cubic BN (No. 216) (at a pressure of 3 GPa) was studied in optB88-vdW, where its volume per atom equals 6.0 Å3/atom. In experiments on BN (F-43m) at ambient pressure, the volume is 5.91 Å³/atom (diffraction).